First-principles data

crystal; symmetry; theory; remark; result; measured
orthorhombic LaZnAl; Imm2, orthorhombic; HSE12s; -; DOS within ~0.4 eV of EF 0.481 states/eV per atom; -
orthorhombic YCuAg3Zn2; Fmm2, orthorhombic; r2SCAN+rVV10; -; "DOS within ~0.4 eV of EF 0.410 states/eV per atom; ΔE_mix vs. I4/mmm YCu4Zn2 and I4/mmm YAg4Zn2 17.07 meV atom⁻¹"; -
orthorhombic BaRhGe3; Fmm2, orthorhombic; DFT-r2SCAN; -; DOS within ~0.4 eV of EF 0.417 states/eV per atom; -
orthorhombic LaRhC2; Amm2, orthorhombic; DFT-PBEsol; doubtful: it relaxed to a cell whose proportions differ from the given one's by over 8%; "DOS within ~0.4 eV of EF 0.226 states/eV per atom; ω_max(Γ) of the simulation cell 1404 cm^-1"; -
TiV3Mo2Ru2N4; C2; DFT-PBEsol; doubtful: it relaxed to a cell whose proportions differ from the given one's by over 8%; "DOS within ~0.4 eV of EF 0.686 states/eV per atom; modulus of rigidity (Hill average) 101.0 GPa; Hill Young's modulus EH 266.2 GPa; ω_max(Γ) of the simulation cell 712.4 cm^-1; ΔE_mix vs. Imm2 Ti2MoRuN2 and Imm2 V2MoRuN2 5.360 meV atom⁻¹; Voigt-Reuss-Hill Poisson ratio ν_VRH 0.318"; -
Fe; Fm-3m; DFT (LDA); doubtful; "DOS within ~0.4 eV of EF 1.589 states/eV per atom; modulus of rigidity (Hill average) 198.8 GPa; Hill Young's modulus EH 500.1 GPa; C11 506.1 GPa; C12 263.4 GPa; C44 276.8 GPa"; "Fe (Im-3m): Young's modulus = 212 GPa (polycrystal, 293 K, flexural resonance); Fe (α, bcc, Im-3m): shear modulus = 84 GPa"
orthorhombic Ni2In3Sn; Fmm2, orthorhombic; r2SCAN+rVV10; -; DOS within ~0.4 eV of EF 0.464 states/eV per atom; -
hexagonal TaW2N3; P63mc, hexagonal; DFT-HSE06; -; DOS within ~0.4 eV of EF 0.552 states/eV per atom; -
trigonal Li3Hf2ZrSe6; P-31m, trigonal; SCAN+rVV10; -; "DOS within ~0.4 eV of EF 0.369 states/eV per atom; ΔE_mix vs. P-3m1 LiZrSe2 and P-3m1 LiHfSe2 -1.258 meV atom⁻¹"; -
trigonal Nb2Mo2SSe7; P3m1, trigonal; rev-vdW-DF2; -; DOS within ~0.4 eV of EF 0.407 states/eV per atom; -
cubic LiCoNiGe; F-43m, cubic; DFT-HSE06; -; "DOS within ~0.4 eV of EF 0.326 states/eV per atom; ω_max(Γ) of the simulation cell 492.0 cm^-1"; -
hexagonal YAgGa; P-6m2, hexagonal; HSEsol+SOC; -; DOS within ~0.4 eV of EF 0.364 states/eV per atom; -
triclinic BaSrZnCd3Al2Si2; P1, triclinic; r2SCAN+D3(BJ); -; "DOS within ~0.4 eV of EF 0.256 states/eV per atom; ΔE_mix vs. C2 Sr2ZnCd3Al2Si2 and C2 Ba2ZnCd3Al2Si2 4.666 meV atom⁻¹"; -
monoclinic Y6P3TeSe2; C2/m, monoclinic; DFT-HSE06; -; DOS within ~0.4 eV of EF 0.293 states/eV per atom; -
tetragonal YTi2AlC; P4/mmm, tetragonal; SCAN+rVV10; -; DOS within ~0.4 eV of EF 0.725 states/eV per atom; -
ScAuCu; P4/mmm; HISS; -; DOS within ~0.4 eV of EF 0.261 states/eV per atom; -